- cubic Nb3Sn: PBE cell volume per atom 18.8 A^3/atom [measured: volume 18.64 Å³/atom (diffraction)]
- CsCl-type MgY: MEAM (force field) cell volume per atom 26.6 A^3/atom [measured: volume 27.20 Å³/atom (diffraction)]
- Cd4SeS2Te (Pm, monoclinic): PET-OMat-S (machine-learned potential) cell volume per atom 29.5 A^3/atom
- RhCuAl2 (P4/mmm, tetragonal): PBEsol cell volume per atom 13.2 A^3/atom
- AgMg2GaSe4 (Pmn21): r2SCAN cell volume per atom 25.6 A^3/atom
- Sc2Ge2Se5 (P-3m1): rev-vdW-DF2 cell volume per atom 23.5 A^3/atom
- CdSnO3 (C2/m, monoclinic): PBEsol cell volume per atom 13.6 A^3/atom
- Ba4Ti3SnO12 (R3m, rhombohedral): MACE-MPA-0 (machine-learned potential) cell volume per atom 13.7 A^3/atom
- otavite (CdCO3) (R-3c, rhombohedral): PBE+D3 cell volume per atom 11.9 A^3/atom [measured: volume 11.39 Å³/atom (diffraction)]
- Zr6FeTe2 (P-62m): LAK cell volume per atom 22.0 A^3/atom
- In3GaSb4 (P-43m, cubic): PET-MAD-S 1.6 (machine-learned potential) cell volume per atom 33.4 A^3/atom
- TiW3Fe8 (P3m1, trigonal): PET-OMat-S (machine-learned potential) cell volume per atom 12.2 A^3/atom